{"formula": "AsClLaRb", "sg": "R3m, No. 160", "xc": "PBE+D3(BJ)", "volume [Å³/atom]": 33.4}
{"formula": "PbCoAsO5", "sg": "C2/m", "xc": "PBE+U", "volume [Å³/atom]": 15.2}
{"formula": "B2 AlNi", "xc": "SevenNet-l3i5 (machine-learned potential)", "volume [Å³/atom]": 12.0, "experiment": "volume = 11.96 Å³/atom (diffraction)"}
{"formula": "wurtzite SZn", "case": "initialized in the wurtzite phase", "xc": "r2SCAN", "volume [Å³/atom]": 19.6, "experiment": "volume = 19.81 Å³/atom (diffraction)"}
{"formula": "Al3As2P", "sg": "Imm2, No. 44", "case": "pressurized to 6 GPa", "xc": "revPBE+D3(BJ)", "volume [Å³/atom]": 20.0}
{"formula": "TeZn", "sg": "P63mc, No. 186", "xc": "PBEsol", "volume [Å³/atom]": 27.9, "experiment": "TeZn (F-43m): volume = 28.22 Å³/atom (diffraction)"}
{"formula": "WZ InP", "case": "uniaxial strain ε = +3% along [0001]", "xc": "r2SCAN", "volume [Å³/atom]": 26.2, "experiment": "unstrained InP (F-43m): volume = 25.27 Å³/atom (diffraction)"}
{"formula": "hexagonal BN", "case": "+3% biaxial strain parallel to (0001)", "xc": "GFN1-xTB (tight binding)", "volume [Å³/atom]": 9.7, "experiment": "unstrained BN (P63/mmc): volume = 9.04 Å³/atom (diffraction)"}
{"formula": "wurtzite GaN", "sg": "P63mc", "xc": "PBEsol", "volume [Å³/atom]": 11.5, "experiment": "volume = 11.52 Å³/atom (diffraction)"}
{"formula": "AlAs2Ga2Sb", "sg": "P3m1, No. 156", "case": "uniaxial strain ε = +0.5% along [11-20]", "xc": "r2SCAN", "volume [Å³/atom]": 24.9}
{"formula": "scheelite-type INaO4", "xc": "SevenNet-0 (machine-learned potential)", "volume [Å³/atom]": 15.1, "experiment": "volume = 14.18 Å³/atom (diffraction)"}
{"formula": "LiNO3", "sg": "R3m, No. 160", "xc": "PBE+D3(BJ)", "volume [Å³/atom]": 11.3}
{"formula": "WC-type NW", "xc": "PBEsol", "volume [Å³/atom]": 10.0, "experiment": "volume = 10.23 Å³/atom (diffraction)"}
{"formula": "BaO6SrTi2", "sg": "Amm2, No. 38", "xc": "rigid-ion Morse (force field)", "remark": "doubtful", "volume [Å³/atom]": 12.4}
{"formula": "AgI2K", "sg": "P-3m1, No. 164", "xc": "PBE+D4", "volume [Å³/atom]": 34.4}
{"formula": "Mo2N6TaW3", "sg": "P3m1, No. 156", "case": "+0.8% biaxial strain parallel to (0001)", "xc": "PET-OMat-S (machine-learned potential)", "volume [Å³/atom]": 10.5}
{"formula": "CuPt-ordered AlInP2", "case": "pressurized to 0.5 GPa", "xc": "PBEsol", "volume [Å³/atom]": 22.7}
{"formula": "CdHgO2", "sg": "P4/mmm, No. 123", "case": "-1.5% biaxial strain parallel to (001)", "xc": "PBE", "volume [Å³/atom]": 14.3, "experiment": "unstrained CdHgO2 (C2/m): volume = 15.04 Å³/atom (diffraction)"}
{"formula": "LiPd", "sg": "P-6m2", "xc": "CHGNet 0.3.0 (machine-learned potential)", "volume [Å³/atom]": 14.0, "experiment": "volume = 13.76 Å³/atom (diffraction)"}
{"formula": "Hg2BiI", "sg": "P3m1", "xc": "PBEsol", "volume [Å³/atom]": 33.7}
{"formula": "MnO6Zn5", "sg": "P3m1, No. 156", "xc": "PET-OMat-S (machine-learned potential)", "volume [Å³/atom]": 12.7}
{"formula": "Al5Ni4Pt", "sg": "P4/mmm, No. 123", "xc": "r2SCAN", "volume [Å³/atom]": 12.3}
{"formula": "In5Ga2Sb7", "sg": "R3m", "xc": "MACE-MPA-0 (machine-learned potential)", "volume [Å³/atom]": 34.3}
{"formula": "CrMoN4W2", "sg": "P3m1, No. 156", "case": "+1% biaxial strain parallel to (10-10)", "xc": "SevenNet-0 (machine-learned potential)", "volume [Å³/atom]": 10.1}
{"formula": "CNTi4", "sg": "P2/c, No. 13", "xc": "SevenNet-0 (machine-learned potential)", "volume [Å³/atom]": 13.0}
{"formula": "AsGa3Sb2", "sg": "I-4m2, No. 119", "xc": "rSCAN", "volume [Å³/atom]": 26.7}
{"formula": "Al2AsP", "sg": "R3m, No. 160", "case": "-0.5% biaxial strain parallel to (0001)", "xc": "rSCAN", "volume [Å³/atom]": 21.4}
{"formula": "Al2O6SnSr", "sg": "R32, No. 155", "xc": "rigid-ion Morse (force field)", "volume [Å³/atom]": 10.5}
{"formula": "Co3PdSi4", "sg": "R3, No. 146", "case": "+2% biaxial strain parallel to (10-10)", "xc": "PBE", "volume [Å³/atom]": 12.0}
{"formula": "rutile (O2Ti)", "xc": "PBEsol", "volume [Å³/atom]": 10.4, "experiment": "volume = 10.41 Å³/atom (diffraction)"}
{"formula": "CMo3NTa", "sg": "Cm, No. 8", "case": "+2.25% biaxial strain parallel to (001)", "xc": "PBEsol", "volume [Å³/atom]": 12.6}
{"formula": "TiMoCo4", "sg": "F-43m", "xc": "MACE-MPA-0 (machine-learned potential)", "volume [Å³/atom]": 12.3}